CaIrO3 (Pnma): theory against experiment

Bulk modulus: calculated: r2SCAN 194 GPa | experiment: 198 GPa (single crystal, single-crystal compression to 8 GPa)